We ran HSE on AlGaIn2P3Sb (Cm) (+2% biaxial strain in the (001) plane, other dimensions held) (remark: without LO-TO splitting) and found that its highest optical phonon frequency at Γ is 364 cm^-1. When Mg2BaO3 (Immm) is calculated with GGA-PBEsol (remark: without LO-TO splitting), the highest optical phonon frequency at Γ is 518 cm^-1. We ran GGA-PBEsol on Al2InP2N (P3m1) (remark: without LO-TO splitting) and found that its highest optical phonon frequency at Γ is 679 cm^-1. When Ti5W (P-1) is calculated with r²SCAN (remark: without LO-TO splitting), the highest optical phonon frequency at Γ is 245 cm^-1. We ran r²SCAN on SnAgKF6 (P312) (remark: without LO-TO splitting) and found that its highest optical phonon frequency at Γ is 557 cm^-1. We ran r²SCAN on PdPt6Ti (P4/mmm) (at 10 GPa) (remark: without LO-TO splitting) and found that its highest optical phonon frequency at Γ is 216 cm^-1. We ran GGA-PBEsol on GdAsO4 (I41/amd) (remark: without LO-TO splitting) and found that its highest optical phonon frequency at Γ is 847 cm^-1. As measured, it has a highest zone-centre phonon of 887 cm⁻¹ (polarised Raman). We ran HSE on Co2MgP2 (I4/mmm) (remark: without LO-TO splitting) and found that its highest optical phonon frequency at Γ is 554 cm^-1.